Q: What does r²SCAN+SOC give for Cd_Al (next to 2 Ag and 10 Al) in Ag₅Al₆ in C2/m (1 in 18)?
A: The electronic density of states near the Fermi level (within about 0.4 eV) is 0.289 states/eV per atom.

Q: What does HSE06 give for the (100) Al₃As₅BGa surface in Imm2 (7.7 Å film)?
A: The calculated direct gap Eg,dir is 1.556 eV.

Q: What does r²SCAN+SOC give for V2Zn3HgGa2 in Fmmm?
A: The ΔHf is -0.04 eV atom⁻¹.

Task: estimate the PBEsol result for Cd_Ta in AlB2-type tantalum diboride (1 in 24).
Answer: substitution energy E_sub 4.68 eV

Q: What does mBEEF give for the (11-20) surface of Ca2NiCu in R3m (4.0 Å film)?
A: The electronic density of states near the Fermi level (within about 0.2 eV) is 0.702 states/eV per atom.

Task: estimate the r2SCAN result for neutral V_Fe (site 4 of 6) in Fe₁₃Ga₉ in C2/m (44-atom cell).
Answer: mean radial shift ⟨Δr⟩ of the defect's first neighbours (negative if inward) 0.009 Å and greatest distance moved by any host atom 0.446 Å

Q: What does BLYP give for the (100) surface of La2NBi in P4/nmm (7.2 Å film) (remark: doubtful: it includes the strain energy of another functional's geometry)?
A: The specific surface energy is 0.72 J m⁻².

Q: What does SevenNet-0 (machine-learned potential) give for La₅Lu₃O₂₈Si₈ in P1?
A: The compression modulus is 124 GPa.

Task: estimate the r2SCAN result for the (110) inverse Heusler AlCoFe₂ surface (8.0 Å film).
Answer: specific surface energy 2.21 J m⁻²

Q: What does r2SCAN give for the (10-10) surface of MgIn2As2 in P63/mmc (10.5 Å film)?
A: The specific surface energy is 1.01 J m⁻².

Task: estimate the HSE06 result for AgAu₂I₄ in C2.
Answer: calculated Eg 0.00 eV

Task: estimate the PBEsol result for neutral Co_Rh in CoRhRu in I4mm (27-atom cell, from the pure elements).
Answer: energy of formation 0.28 eV

Task: estimate the HSE06 result for the (10-10) surface of Ag5Al in P-62m (4.3 Å film) (remark: doubtful: it includes the strain energy of another functional's geometry).
Answer: specific surface energy 0.88 J m⁻²

Q: What does HSE06 give for CrTaTi₂W₄ in C2/m?
A: The electronic density of states near the Fermi level (within about 0.4 eV) is 0.831 states/eV per atom.

Task: estimate the LDA result for Pt₃Te₈V in P3̄m1.
Answer: electronic density of states near the Fermi level (within about 0.4 eV) 0.541 states/eV per atom, spin polarization near EF 40.81 % and largest local magnetic moment (spin contribution) 1.703 μB

Q: What does PBEsol give for the (0001) Au₂Ga₂Sn surface in P6₃/mmc (12.8 Å film) (remark: doubtful)?
A: The electronic density of states near the Fermi level (within about 0.2 eV) is 0.424 states/eV per atom.

Task: estimate the HSE06 result for the (11-20) surface of NaGeP in P63mc (3.6 Å film).
Answer: calculated Eg 1.53 eV

Q: What does r2SCAN give for Bi_Se (site 1 of 2) in CdS₄Se₂Zn₅ in Pm (1 in 4)?
A: The lattice parameter a is 6.900 Å, the b lattice parameter is 3.895 Å, the lattice parameter c is 9.854 Å, the average distance from the impurity site to the 4 nearest atoms is 2.636 Å and the relative change in volume per atom is 2.651 %.

Task: estimate the PBEsol result for a neutral N vacancy (next to 1 Nb, 1 Ta and 4 Ti) in TiTaNb2N4 in P4mm (32-atom cell, from the pure elements).
Answer: energy of formation 2.60 eV

Q: What does HSE06 give for P_S (next to 1 Ag, 1 In and 2 Sb) in AgInS₄Sb in Imma (1 in 16) (remark: doubtful: the cells may differ in a second way, such as a distortion that only some of them made, so their differences needn't come from the stated change)?
A: The electronic density of states near the Fermi level (within about 0.4 eV) is 0.162 states/eV per atom.

Task: estimate the PBEsol result for ordered Hf₀.₅Ti₀.₅MoN₂ in C2/m.
Answer: frequency of the lowest Γ-point optical mode (negative values denote imaginary frequencies) 120.0 1/cm

Q: What does r2SCAN give for orthorhombic CaNbO₃?
A: The volume is 12.2 Å³ per atom.

Task: estimate the PBEsol result for S_N (next to 1 B) in B₂La₂N₃Ni₂Y in I4/mmm (1 in 15).
Answer: electronic density of states near the Fermi level (within about 0.4 eV) 0.390 states/eV per atom

Q: What does PBEsol give for N substituting for C in Hf2ZrC2 in R-3m (1 in 14)?
A: The electronic density of states near the Fermi level (within about 0.4 eV) is 0.482 states/eV per atom.

Task: estimate the r²SCAN+rVV10 result for the (112̄0) Co₂Hf₃NiSi₃ surface in P3m1 (3.9 Å film).
Answer: electronic density of states near the Fermi level (within about 0.2 eV) 0.625 states/eV per atom

Q: What does SG4 give for the (100) ordered AlP₀.₂₅As₀.₅Sb₀.₂₅ surface in I4̄2m (11.5 Å film)?
A: The specific surface energy is 1.04 J m⁻².

Task: estimate the PBEsol result for neutral S_Se in Ga₂S₂Se₂Sr in Cccm (42-atom cell, from the pure elements).
Answer: energy of formation -0.27 eV

Task: estimate the PET-MAD-S 1.6 (machine-learned potential) result for Zr_Ti (3-fold site) in C₂MoSiTi₂ in P6₃mc (1 in 16).
Answer: substitution energy E_sub 0.16 eV

Task: estimate the PBEsol result for V4InC2Sb in P-6m2.
Answer: calculated Eg 0.00 eV

Q: What does r2SCAN give for UAu2 in P6/mmm (remark: not the ground state)?
A: The electronic density of states near the Fermi level (within about 0.4 eV) is 1.081 states/eV per atom, the spin polarization near EF is 42.09 % and the largest local magnetic moment (spin contribution) is 2.466 μB.
Measurements on it find an ordered moment of 1 μB (for U, 2 K, magnetometry and neutron diffraction).

Task: estimate the HSE06 result for the (001) AlBiO₃ surface in Pcca (14.7 Å film).
Answer: specific surface energy 1.64 J m⁻²

Task: estimate the r²SCAN+rVV10 result for Mo_Si in pyrite-type N₂Si (1 in 16).
Answer: net spin magnetic moment per cell 2 μB and largest local magnetic moment (spin contribution) 1.262 μB